DFT results

indium(I) iodide in Pm-3m, cubic / B3LYP / calculated bandgap energy 2.1 eV
half-Heusler TaFeSb in F-43m, +0.5% biaxial strain in the (001) plane / GW (G0W0 from PBE) / calculated E_g (direct) 1.028 eV
TiSiC2 in P3m1, trigonal, (11-20) in-plane biaxial strain of -1% / PBEsol / cell parameter a 3.176 Å / c 20.83 Å / density ρ 3.618 g cm⁻³ / average nearest-neighbour interatomic distance 1.920 Å / shortest Ti–neighbor distance in the first coordination shell 1.963 Å / maximum first-shell bond length around titanium 2.072 Å
CaZrAs2 in R-3m, rhombohedral / PBEsol / density of states within about 0.2 eV of the Fermi energy 0.174 states/eV per atom / avg. Fermi velocity v_F 5.904 10⁵ m/s
RuNiAl4 in I4/mmm, -0.5% biaxial strain in the (001) plane / PBEsol / average volume per atom 16 A^3/atom
ordered Mg0.25Zn0.75O in P3m1, trigonal, (0001) in-plane biaxial strain of -1.6% / r²SCAN / hole effective mass m_h* harmonically averaged over directions 0.789 m_e / strain energy per atom 4.178 meV atom⁻¹ / half-trace of the in-plane stress tensor (compression negative) -3.675 GPa
cubic sodium selenoantimonate in I-43m, cubic, (001) in-plane biaxial strain of -1.2% / PBE (remark: doubtful) / relative permittivity ε_r (electronic contribution, averaged over directions) 6.145 / orientationally averaged refractive index in the long-wavelength limit 2.479
Ba3Ti2SnO9 in Cmmm, +2.4% uniaxial strain along [100] / PBE (remark: doubtful) / hole effective mass m_h* harmonically averaged over directions 1.271 m_e
ordered AgTa0.5Nb0.5O3 in R-3, rhombohedral, under uniaxial strain of +2% in the [0001] direction / PBEsol (remark: doubtful) / hole effective mass m_h* harmonically averaged over directions 1.534 m_e
ordered Ge0.25Si0.75 in P3m1, trigonal / PET-MAD-S 1.6 (machine-learned potential) / bulk modulus B 84 GPa
NaFeMnO4 in Imma, orthorhombic, under uniaxial strain of +0.75% in the [001] direction / PBE / average volume per atom 11 A^3/atom
ordered Hf0.5Zr0.5O2 in Pc, monoclinic, under uniaxial strain of +2.25% in the [001] direction / PBEsol / average volume per atom 12 A^3/atom
rock-salt scandium nitride in Fm-3m, cubic, under uniaxial strain of +1% in the [001] direction / optB88-vdW / lowest ω_opt(Γ) (< 0 if imaginary) 248.9 cm^-1
TaW3Ag in Cm, monoclinic, under uniaxial strain of -2% in the [001] direction / PBEsol / average volume per atom 16 A^3/atom
gold in Im-3m, cubic / RPBE / average volume per atom 19 A^3/atom; vs expt.: Au (Fm-3m): volume = 16.96 Å³/atom (diffraction)
monoclinic Nb6C5 in C2/m, monoclinic, (001) in-plane biaxial strain of -2.4% / PBEsol / cell parameter a 5.310 Å / unit cell dimension b 9.177 Å / c 5.498 Å / density ρ 8.091 g cm⁻³ / average nearest-neighbour interatomic distance 2.124 Å / shortest C–neighbor distance in the first coordination shell 2.102 Å; vs expt.: Nb6C5 (C2/m): a = 5.447, b = 9.435, c = 5.447 Å (diffraction, on the paper's own axes)
indium monosulfide, 2D sheet / PET-OMAD-S (machine-learned potential) / lowest ω_opt(Γ) (< 0 if imaginary) 32.90 cm^-1
Ge2S3Se in P3m1 / LDA / average volume per atom 19 A^3/atom
NbW3Si8 in Cmmm, orthorhombic, under uniaxial strain of -1% in the [010] direction / PBEsol / average volume per atom 14 A^3/atom
Ga4Al2P3Sb3 in P-4m2, tetragonal, under uniaxial strain of +2.4% in the [110] direction / WC (remark: doubtful: the gap is so narrow that the bands may be crossed or inverted) / calculated bandgap energy 0.1 eV
cubic indium phosphide in F-43m, cubic, (001) in-plane biaxial strain of -1% / Vashishta (force field) / average volume per atom 25 A^3/atom; vs expt.: unstrained InP (F-43m): volume = 25.41 Å³/atom (diffraction)
Sr2SnTiO6 in Fm-3m, cubic, +2.4% [110] uniaxial strain, lateral dimensions fixed / rigid-ion Morse (force field) / strain energy per atom 6.362 meV atom⁻¹ / tension-positive uniaxial stress 6.500 GPa
ordered Si0.5Sn0.5 in Pmma, orthorhombic, (100) plane strained biaxially by -3.6%, remaining dimensions unchanged / PET-MAD-S 1.6 (machine-learned potential) / lowest ω_opt(Γ) (< 0 if imaginary) 65.77 cm^-1
InGaGe in P63/mmc, hexagonal / PBEsol / average volume per atom 22 A^3/atom
Ga3PAs2 in Pmm2, orthorhombic, (100) in-plane biaxial strain of +2% / LDA / CBM effective mass 0.03 m_e
VNb2TaO8 in P2/m, monoclinic, +2% [100] uniaxial strain, lateral dimensions fixed / BLYP (remark: doubtful) / magnetic moment 0.2 μB per atom
HfSi2O6 in C2, monoclinic / PBE / hole effective mass m_h* harmonically averaged over directions 3.745 m_e
ordered Ge0.75Si0.25O2 in C2/m, monoclinic / LDA+U / hole effective mass m_h* harmonically averaged over directions 1.232 m_e
ScBiSb2Te6, sheet, +1.5% biaxial strain in its plane / PBEsol / strain energy per atom 3.009 meV atom⁻¹ / mean in-plane stress (σ_xx + σ_yy)/2 (negative in compression) 1.005 N/m
Ti3TaCo12 in R-3m, rhombohedral, (0001) in-plane biaxial strain of +1.2% / LDA / average volume per atom 11 A^3/atom
CaCu3Mn4O12 in Im-3, cubic / PBE+U / magnetic moment 0.7 μB per atom
Cd3HgSe2Te2 in Pmm2, -2% biaxial strain in the (001) plane / LDA / cell parameter a 4.336 Å / unit cell dimension b 4.339 Å / c 12.74 Å / density ρ 6.587 g cm⁻³ / average nearest-neighbour interatomic distance 2.673 Å / shortest Te–neighbor distance in the first coordination shell 2.755 Å